[HISS] Al2AuZr (Cmcm, orthorhombic): theoretical band-gap energy = 0.00 eV
[hybrid DFT (HSE06)] MgZn3Se3Te (R3m): theoretical band-gap energy = 1.63 eV
[DFT-PBEsol] Ag6LaSr2 (10-10) surface (P6/mmm, hexagonal), t_film = 14.2 Å: theoretical band-gap energy = 0.00 eV
[hybrid DFT (HSE06)] Sn2Mg2Ca2Ba (10-11) surface (R-3m, rhombohedral), t_film = 13.0 Å: theoretical band-gap energy = 0.00 eV
[hybrid DFT (HSE06)] Ag2Y3Si4 (010) surface (C2/m, monoclinic), t_film = 6.3 Å: theoretical band-gap energy = 0.00 eV
[HISS] SnGaCu2La (100) surface (P4/nmm, tetragonal), t_film = 6.6 Å: theoretical band-gap energy = 0.00 eV
[mBJ] CdZnSe4 (P21/c, monoclinic): theoretical band-gap energy = 1.54 eV
[r²SCAN+D3(BJ)] SnS2 (R-3m), sheet, 3 layers: theoretical band-gap energy = 1.84 eV [measured: SnS2 (P-3m1): band gap = 2.27 eV (monolayer)]
[hybrid DFT (HSE06)] InZnCa (10-10) surface (P-62m, hexagonal), t_film = 12.6 Å: theoretical band-gap energy = 0.00 eV
[DFT (r2SCAN)] NaO (P63/mmc): theoretical band-gap energy = 2.45 eV
[mBEEF] PdBaSbO6 (11-20) surface (P312, trigonal), t_film = 5.3 Å: theoretical band-gap energy = 0.00 eV
[hybrid DFT (HSE06)] HgZnS2 (R3m): theoretical band-gap energy = 1.42 eV
[hybrid DFT (HSE06)] PbZn2Te4 (Fmm2, orthorhombic): theoretical band-gap energy = 0.00 eV
[hybrid DFT (HSE06)] Ti2WSiC4 (11-20) surface (P3m1, trigonal), t_film = 8.1 Å: theoretical band-gap energy = 0.00 eV
[r²SCANh] SnO (tin(II) oxide) (Pca21, orthorhombic): theoretical band-gap energy = 2.40 eV [measured: SnO (P4/nmm): band gap = 0.7 eV]
[DFT (r2SCAN)] In3PSb2 (Cm), (010) surface, 6.7 Å film: theoretical band-gap energy = 0.49 eV